First-principles data

crystal  space group  system  method  volume [Å3/atom]  lab value
L12 NiFe$_3$  -  -  r²SCAN  11.7  -
Ti$_5$Si$_4$  Pnma  -  PBEsol  14.8  -
La$_2$AsS  R$\bar{3}$m  -  r2SCAN+rVV10  27.3  -
HfTiSi  I4/mmm  no spin  r²SCAN  17.1  -
CaCTeO$_5$  Pbca  -  r2SCAN+rVV10  12.5  volume = 12.92 Å³/atom (diffraction)
Sn$_4$PtNi  P4/mmm  -  r²SCAN  21.4  -
CsTl4Bi2  Pnnm  -  r2SCAN+rVV10  35.8  -
Ir$_2$Y$_5$  C2/c  -  r²SCAN  26.4  -
hexaindium heptasulfide (In$_6$S$_7$)  P2$_1$/m  -  r2SCAN+rVV10  22.9  volume = 22.86 Å³/atom (diffraction)
Hg$_2$TeS  R3m  -  r2SCAN+rVV10  30.1  -
Mg4Hg11NiS16  Fmm2  -  r2SCAN+rVV10  24.2  -
Ag$_3$P$_{11}$  Cm  -  r²SCAN  20.5  volume = 20.31 Å³/atom (diffraction)
In$_2$RhCa  Pnma  -  r²SCAN  22.3  -
In$_9$Ir$_2$Cs  P6/mmm  -  r2SCAN+rVV10  24.9  -
GaAu$_3$Li  P2$_1$/m  no spin  r²SCAN  16.9  -
GaBaSi  P$\bar{6}$m2  -  r²SCAN  26.7  -